Calculated properties

We ran Boltzmann equation in r2SCAN on hexagonal sodium diselenide (Na2Se2) [P63/mmc] and found that its wave-like tunneling fraction of the lattice thermal conductivity at 300 K from the Boltzmann transport equation with r2SCAN is 10.03 %, its κ_L,max/κ_L,min at 300 K (r2SCAN, BTE) is 1.43, its r2SCAN phonon thermal conductivity κ_ph in the direction of poorest heat conduction at 300 K is 0.96 W/(m K), its mean relative phonon linewidth at 300 K (BTE, r2SCAN) is 7.55 % and its BTE-calculated mean phonon thermal conductivity κ_ph at 300 K using the r²SCAN functional is 1.24 W/(m K). We ran Boltzmann equation in r2SCAN on cubic magnesium sulfide (MgS) [F-43m] and found that its wave-like tunneling fraction of the lattice thermal conductivity at 300 K from the Boltzmann transport equation with r2SCAN is 0.45 %, its κ_L,max/κ_L,min at 300 K (r2SCAN, BTE) is 1.00, its minimum over directions of the lattice thermal conductivity κ_l at 300 K from r2SCAN Boltzmann transport is 43.27 W/(m K), its mean relative phonon linewidth at 300 K (BTE, r2SCAN) is 0.63 %, its BTE-calculated mean phonon thermal conductivity κ_ph at 300 K using the r²SCAN functional is 43.27 W/(m K) and its isotropically averaged lattice contribution to the thermal conductivity for a crystallite size of 20 nm at 300 K (DFT, r2SCAN) is 10.19 W/(m K). We ran Boltzmann equation in r2SCAN on lanthanum ferrite perovskite [Pnma] and found that its wave-like tunneling fraction of the lattice thermal conductivity at 300 K from the Boltzmann transport equation with r2SCAN is 13.66 % and its mean relative phonon linewidth at 300 K (BTE, r2SCAN) is 3.52 %. When cubic ordered Mg0.25Cd0.75S [P-43m] is calculated with Boltzmann equation in r2SCAN, the wave-like tunneling fraction of the lattice thermal conductivity at 300 K from the Boltzmann transport equation with r2SCAN is 1.53 %, the κ_L,max/κ_L,min at 300 K (r2SCAN, BTE) is 1.00, the minimum over directions of the lattice thermal conductivity κ_l at 300 K from r2SCAN Boltzmann transport is 8.84 W/(m K), the mean relative phonon linewidth at 300 K (BTE, r2SCAN) is 1.43 % and the isotropic average of the lattice thermal conductivity at 300 K at the r2SCAN level is 8.84 W/(m K). We ran Boltzmann equation in r2SCAN on monoclinic barium orthotitanate and found that its wave-like tunneling fraction of the lattice thermal conductivity at 300 K from the Boltzmann transport equation with r2SCAN is 29.54 %, its r2SCAN anisotropy ratio (max/min) of the lattice thermal conductivity κ_L at 300 K is 1.49, its r2SCAN phonon thermal conductivity κ_ph in the direction of poorest heat conduction at 300 K is 1.03 W/(m K), its r2SCAN average phonon linewidth-to-frequency ratio at 300 K is 4.9 % and its BTE-calculated mean phonon thermal conductivity κ_ph at 300 K using the r²SCAN functional is 1.24 W/(m K). When β-yttrium fluoride is calculated with Boltzmann equation in r2SCAN, the wave-like tunneling fraction of the lattice thermal conductivity at 300 K from the Boltzmann transport equation with r2SCAN is 12.00 %, the κ_L,max/κ_L,min at 300 K (r2SCAN, BTE) is 1.57, the minimum over directions of the lattice thermal conductivity κ_l at 300 K from r2SCAN Boltzmann transport is 3.18 W/(m K), the r2SCAN average phonon linewidth-to-frequency ratio at 300 K is 2.5 % and the isotropic average of the lattice thermal conductivity at 300 K at the r2SCAN level is 4.38 W/(m K). We ran Boltzmann equation in r2SCAN on KGa3 [I-4m2] and found that its wave-like tunneling fraction of the lattice thermal conductivity at 300 K from the Boltzmann transport equation with r2SCAN is 13.00 %, its κ_L,max/κ_L,min at 300 K (r2SCAN, BTE) is 1.05, its minimum over directions of the lattice thermal conductivity κ_l at 300 K from r2SCAN Boltzmann transport is 1.29 W/(m K), its mean relative phonon linewidth at 300 K (BTE, r2SCAN) is 2.90 % and its isotropic average of the lattice thermal conductivity at 300 K at the r2SCAN level is 1.32 W/(m K). When Cu3PS4 [Pmn21] is calculated with Boltzmann equation in r2SCAN, the wave-like tunneling fraction of the lattice thermal conductivity at 300 K from the Boltzmann transport equation with r2SCAN is 3.44 %, the κ_L,max/κ_L,min at 300 K (r2SCAN, BTE) is 1.38, the r2SCAN phonon thermal conductivity κ_ph in the direction of poorest heat conduction at 300 K is 4.14 W/(m K), the mean relative phonon linewidth at 300 K (BTE, r2SCAN) is 3.09 % and the BTE-calculated mean phonon thermal conductivity κ_ph at 300 K using the r²SCAN functional is 4.76 W/(m K). When tetragonal sodium iridium oxide (Na4IrO4) [I4/m] is calculated with Boltzmann equation in r2SCAN, the wave-like tunneling fraction of the lattice thermal conductivity at 300 K from the Boltzmann transport equation with r2SCAN is 5.99 % and the r2SCAN average phonon linewidth-to-frequency ratio at 300 K is 2.9 %. We ran Boltzmann equation in r2SCAN+rVV10 on orthorhombic cesium silver tantalum telluride (Cs2AgTaTe4) [Fddd] and found that its wave-like tunneling fraction of the lattice thermal conductivity at 300 K from the Boltzmann transport equation with r2SCAN is 17.00 %, its κ_L,max/κ_L,min at 300 K (r2SCAN, BTE) is 2.83, its minimum over directions of the lattice thermal conductivity κ_l at 300 K from r2SCAN Boltzmann transport is 0.24 W/(m K), its mean relative phonon linewidth at 300 K (BTE, r2SCAN) is 4.00 % and its BTE-calculated mean phonon thermal conductivity κ_ph at 300 K using the r²SCAN functional is 0.43 W/(m K). We ran Boltzmann equation in r2SCAN on trigonal LuSnSbO6 [P312] and found that its wave-like tunneling fraction of the lattice thermal conductivity at 300 K from the Boltzmann transport equation with r2SCAN is 1.16 %, its κ_L,max/κ_L,min at 300 K (r2SCAN, BTE) is 1.20, its minimum over directions of the lattice thermal conductivity κ_l at 300 K from r2SCAN Boltzmann transport is 12.83 W/(m K), its mean relative phonon linewidth at 300 K (BTE, r2SCAN) is 0.85 %, its BTE-calculated mean phonon thermal conductivity κ_ph at 300 K using the r²SCAN functional is 14.50 W/(m K) and its isotropically averaged lattice contribution to the thermal conductivity for a crystallite size of 20 nm at 300 K (DFT, r2SCAN) is 4.4 W/(m K). When orthorhombic ordered In0.2Ga0.8As [Imm2] is calculated with Boltzmann equation in r2SCAN+rVV10, the wave-like tunneling fraction of the lattice thermal conductivity at 300 K from the Boltzmann transport equation with r2SCAN is 1.25 %, the κ_L,max/κ_L,min at 300 K (r2SCAN, BTE) is 1.40, the minimum over directions of the lattice thermal conductivity κ_l at 300 K from r2SCAN Boltzmann transport is 17.49 W/(m K), the mean relative phonon linewidth at 300 K (BTE, r2SCAN) is 0.64 % and the direction-averaged lattice thermal conductivity κ_L at 300 K from dispersion-corrected r2SCAN is 20.8 W/(m K). When SrAs2O6 [P63/mcm] is calculated with Boltzmann equation in r2SCAN+rVV10, the wave-like tunneling fraction of the lattice thermal conductivity at 300 K from the Boltzmann transport equation with r2SCAN is 2.48 %, the κ_L,max/κ_L,min at 300 K (r2SCAN, BTE) is 2.22, the minimum over directions of the lattice thermal conductivity κ_l at 300 K from r2SCAN Boltzmann transport is 8.64 W/(m K), the mean fractional phonon linewidth ⟨Γ/ω⟩ at T = 300 K from vdW-corrected r²SCAN is 0.9 % and the direction-averaged lattice thermal conductivity κ_L at 300 K from dispersion-corrected r2SCAN is 15.69 W/(m K). We ran Boltzmann equation in r2SCAN on orthorhombic calcium orthostannate (Ca2SnO4) [Pbam] and found that its wave-like tunneling fraction of the lattice thermal conductivity at 300 K from the Boltzmann transport equation with r2SCAN is 3.08 %, its κ_L,max/κ_L,min at 300 K (r2SCAN, BTE) is 1.94, its r2SCAN phonon thermal conductivity κ_ph in the direction of poorest heat conduction at 300 K is 8.72 W/(m K), its mean relative phonon linewidth at 300 K (BTE, r2SCAN) is 1.41 % and its BTE-calculated mean phonon thermal conductivity κ_ph at 300 K using the r²SCAN functional is 11.48 W/(m K). When rhombohedral ordered Mg0.5Cd0.5O [R-3m] is calculated with Boltzmann equation in r2SCAN, the wave-like tunneling fraction of the lattice thermal conductivity at 300 K from the Boltzmann transport equation with r2SCAN is 3.80 %, the κ_L,max/κ_L,min at 300 K (r2SCAN, BTE) is 1.12, the minimum over directions of the lattice thermal conductivity κ_l at 300 K from r2SCAN Boltzmann transport is 8.11 W/(m K), the mean relative phonon linewidth at 300 K (BTE, r2SCAN) is 2.54 % and the BTE-calculated mean phonon thermal conductivity κ_ph at 300 K using the r²SCAN functional is 8.74 W/(m K). When monoclinic mercury tin sulfide (HgSnS3) [P21/m] is calculated with Boltzmann equation in r2SCAN+rVV10, the wave-like tunneling fraction of the lattice thermal conductivity at 300 K from the Boltzmann transport equation with r2SCAN is 9.49 %, the mean fractional phonon linewidth ⟨Γ/ω⟩ at T = 300 K from vdW-corrected r²SCAN is 3.6 % and the BTE-calculated mean phonon thermal conductivity κ_ph at 300 K using the r²SCAN functional is 1.54 W/(m K). When trigonal SrGeTeO6 [P312] is calculated with Boltzmann equation in r2SCAN, the wave-like tunneling fraction of the lattice thermal conductivity at 300 K from the Boltzmann transport equation with r2SCAN is 2.02 %, the κ_L,max/κ_L,min at 300 K (r2SCAN, BTE) is 2.16, the r2SCAN phonon thermal conductivity κ_ph in the direction of poorest heat conduction at 300 K is 5.68 W/(m K), the mean relative phonon linewidth at 300 K (BTE, r2SCAN) is 1.07 % and the BTE-calculated mean phonon thermal conductivity κ_ph at 300 K using the r²SCAN functional is 10.09 W/(m K). We ran Boltzmann equation in r2SCAN on clinosafflorite (cobalt diarsenide) and found that its wave-like tunneling fraction of the lattice thermal conductivity at 300 K from the Boltzmann transport equation with r2SCAN is 0.58 %, its κ_L,max/κ_L,min at 300 K (r2SCAN, BTE) is 1.44, its minimum over directions of the lattice thermal conductivity κ_l at 300 K from r2SCAN Boltzmann transport is 21.59 W/(m K), its mean relative phonon linewidth at 300 K (BTE, r2SCAN) is 0.28 % and its isotropic average of the lattice thermal conductivity at 300 K at the r2SCAN level is 27.8 W/(m K). Experiment gives it a thermal conductivity of 11.7 W/(m K) (polycrystal, 300 K, total thermal conductivity). We ran Boltzmann equation in r2SCAN+rVV10 on CsNaTe [P4/nmm] and found that its wave-like tunneling fraction of the lattice thermal conductivity at 300 K from the Boltzmann transport equation with r2SCAN is 4.00 %, its κ_L,max/κ_L,min at 300 K (r2SCAN, BTE) is 1.77, its minimum over directions of the lattice thermal conductivity κ_l at 300 K from r2SCAN Boltzmann transport is 0.85 W/(m K), its mean relative phonon linewidth at 300 K (BTE, r2SCAN) is 2.40 % and its BTE-calculated mean phonon thermal conductivity κ_ph at 300 K using the r²SCAN functional is 1.29 W/(m K). When triclinic In3SbSe6 [P-1] is calculated with Boltzmann equation in r2SCAN+rVV10, the wave-like tunneling fraction of the lattice thermal conductivity at 300 K from the Boltzmann transport equation with r2SCAN is 28.13 %, the κ_L,max/κ_L,min at 300 K (r2SCAN, BTE) is 3.24, the minimum over directions of the lattice thermal conductivity κ_l at 300 K from r2SCAN Boltzmann transport is 0.38 W/(m K), the mean relative phonon linewidth at 300 K (BTE, r2SCAN) is 5.49 %, the BTE-calculated mean phonon thermal conductivity κ_ph at 300 K using the r²SCAN functional is 0.73 W/(m K) and the average lattice thermal conductivity at 300 K for a grain size of 20 nm (r2SCAN+rVV10) is 0.538 W/(m K). When monoclinic Zn3TeSe2 [Cc] is calculated with Boltzmann equation in r2SCAN, the wave-like tunneling fraction of the lattice thermal conductivity at 300 K from the Boltzmann transport equation with r2SCAN is 1.75 %, the κ_L,max/κ_L,min at 300 K (r2SCAN, BTE) is 1.14, the minimum over directions of the lattice thermal conductivity κ_l at 300 K from r2SCAN Boltzmann transport is 10.04 W/(m K), the mean relative phonon linewidth at 300 K (BTE, r2SCAN) is 0.95 % and the BTE-calculated mean phonon thermal conductivity κ_ph at 300 K using the r²SCAN functional is 10.82 W/(m K). When CuAu-ordered copper indium sulfide is calculated with Boltzmann equation in r2SCAN, the wave-like tunneling fraction of the lattice thermal conductivity at 300 K from the Boltzmann transport equation with r2SCAN is 0.68 %, the κ_L,max/κ_L,min at 300 K (r2SCAN, BTE) is 1.17, the minimum over directions of the lattice thermal conductivity κ_l at 300 K from r2SCAN Boltzmann transport is 8.54 W/(m K), the mean relative phonon linewidth at 300 K (BTE, r2SCAN) is 1.80 % and the BTE-calculated mean phonon thermal conductivity κ_ph at 300 K using the r²SCAN functional is 9.52 W/(m K). Measurements on CuInS2 (chalcopyrite, I-42d) find a thermal conductivity of 0.037 W/(cm K). When rhombohedral Al2(CN2)3 [R-3c] is calculated with Boltzmann equation in r2SCAN, the wave-like tunneling fraction of the lattice thermal conductivity at 300 K from the Boltzmann transport equation with r2SCAN is 4.88 %, the κ_L,max/κ_L,min at 300 K (r2SCAN, BTE) is 1.50, the minimum over directions of the lattice thermal conductivity κ_l at 300 K from r2SCAN Boltzmann transport is 12.31 W/(m K), the mean relative phonon linewidth at 300 K (BTE, r2SCAN) is 1.14 %, the BTE-calculated mean phonon thermal conductivity κ_ph at 300 K using the r²SCAN functional is 14.36 W/(m K) and the isotropically averaged lattice contribution to the thermal conductivity for a crystallite size of 20 nm at 300 K (DFT, r2SCAN) is 6.5 W/(m K). When Ag2CdSiTe4 [I-42m] is calculated with Boltzmann equation in r2SCAN+rVV10, the wave-like tunneling fraction of the lattice thermal conductivity at 300 K from the Boltzmann transport equation with r2SCAN is 13.43 %, the κ_L,max/κ_L,min at 300 K (r2SCAN, BTE) is 1.29, the minimum over directions of the lattice thermal conductivity κ_l at 300 K from r2SCAN Boltzmann transport is 0.63 W/(m K), the mean relative phonon linewidth at 300 K (BTE, r2SCAN) is 5.34 % and the direction-averaged lattice thermal conductivity κ_L at 300 K from dispersion-corrected r2SCAN is 0.751 W/(m K). When chalcopyrite ZnGeP2 [I-42d] is calculated with Boltzmann equation in r2SCAN, the wave-like tunneling fraction of the lattice thermal conductivity at 300 K from the Boltzmann transport equation with r2SCAN is 1.00 %, the κ_L,max/κ_L,min at 300 K (r2SCAN, BTE) is 1.00, the minimum over directions of the lattice thermal conductivity κ_l at 300 K from r2SCAN Boltzmann transport is 41.42 W/(m K), the mean relative phonon linewidth at 300 K (BTE, r2SCAN) is 0.70 % and the isotropic average of the lattice thermal conductivity at 300 K at the r2SCAN level is 41.47 W/(m K). In experiments on ZnGeP2 (I-42d), the thermal conductivity is 36 W/(m K) (chalcopyrite, single crystal). When Cu2MgSiTe4 [I-42m] is calculated with Boltzmann equation in r2SCAN+rVV10, the wave-like tunneling fraction of the lattice thermal conductivity at 300 K from the Boltzmann transport equation with r2SCAN is 1.12 %, the κ_L,max/κ_L,min at 300 K (r2SCAN, BTE) is 1.26, the minimum over directions of the lattice thermal conductivity κ_l at 300 K from r2SCAN Boltzmann transport is 5.19 W/(m K), the mean relative phonon linewidth at 300 K (BTE, r2SCAN) is 1.26 % and the BTE-calculated mean phonon thermal conductivity κ_ph at 300 K using the r²SCAN functional is 6.08 W/(m K). When CuIn2AsS2 [I-4m2] is calculated with Boltzmann equation in r2SCAN+rVV10, the wave-like tunneling fraction of the lattice thermal conductivity at 300 K from the Boltzmann transport equation with r2SCAN is 1.30 % and the mean relative phonon linewidth at 300 K (BTE, r2SCAN) is 2.00 %. When rhombohedral radium lutetium oxide (Ra3Lu4O9) [R-3] is calculated with Boltzmann equation in r2SCAN, the wave-like tunneling fraction of the lattice thermal conductivity at 300 K from the Boltzmann transport equation with r2SCAN is 26.04 %, the r2SCAN anisotropy ratio (max/min) of the lattice thermal conductivity κ_L at 300 K is 1.13, the r2SCAN phonon thermal conductivity κ_ph in the direction of poorest heat conduction at 300 K is 1.75 W/(m K), the r2SCAN average phonon linewidth-to-frequency ratio at 300 K is 4.3 % and the BTE-calculated mean phonon thermal conductivity κ_ph at 300 K using the r²SCAN functional is 1.82 W/(m K). When pyrochlore lutetium stannate is calculated with Boltzmann equation in r2SCAN, the wave-like tunneling fraction of the lattice thermal conductivity at 300 K from the Boltzmann transport equation with r2SCAN is 24.31 %, the κ_L,max/κ_L,min at 300 K (r2SCAN, BTE) is 1.00, the minimum over directions of the lattice thermal conductivity κ_l at 300 K from r2SCAN Boltzmann transport is 2.41 W/(m K), the mean relative phonon linewidth at 300 K (BTE, r2SCAN) is 5.25 %, the BTE-calculated mean phonon thermal conductivity κ_ph at 300 K using the r²SCAN functional is 2.41 W/(m K) and the isotropically averaged lattice contribution to the thermal conductivity for a crystallite size of 20 nm at 300 K (DFT, r2SCAN) is 1.49 W/(m K). We ran Boltzmann equation in r2SCAN on orthorhombic rubidium zinc arsenide (Rb2Zn5As4) [Cmcm] and found that its wave-like tunneling fraction of the lattice thermal conductivity at 300 K from the Boltzmann transport equation with r2SCAN is 18.98 %, its κ_L,max/κ_L,min at 300 K (r2SCAN, BTE) is 1.50, its r2SCAN phonon thermal conductivity κ_ph in the direction of poorest heat conduction at 300 K is 1.10 W/(m K), its mean relative phonon linewidth at 300 K (BTE, r2SCAN) is 4.83 % and its BTE-calculated mean phonon thermal conductivity κ_ph at 300 K using the r²SCAN functional is 1.45 W/(m K). We ran Boltzmann equation in r2SCAN+D4 on GeSeS [P21/c] and found that its wave-like tunneling fraction of the lattice thermal conductivity at 300 K from the Boltzmann transport equation with r2SCAN is 4.22 %, its BTE-calculated mean phonon thermal conductivity κ_ph at 300 K using the r²SCAN functional is 1.75 W/(m K), its mean fractional phonon linewidth ⟨Γ/ω⟩ at T = 300 K from vdW-corrected r²SCAN is 1.4 %, its minimum over directions of the lattice thermal conductivity κ_l at 300 K from r2SCAN Boltzmann transport is 0.58 W/(m K) and its maximum-to-minimum directional phonon thermal conductivity ratio at 300 K from vdW-corrected r²SCAN is 5.45. When monoclinic CaTiGeO5 [C2/c] is calculated with Boltzmann equation in r2SCAN, the wave-like tunneling fraction of the lattice thermal conductivity at 300 K from the Boltzmann transport equation with r2SCAN is 35.53 %, the κ_L,max/κ_L,min at 300 K (r2SCAN, BTE) is 1.37, the minimum over directions of the lattice thermal conductivity κ_l at 300 K from r2SCAN Boltzmann transport is 2.19 W/(m K), the mean relative phonon linewidth at 300 K (BTE, r2SCAN) is 6.13 % and the BTE-calculated mean phonon thermal conductivity κ_ph at 300 K using the r²SCAN functional is 2.66 W/(m K).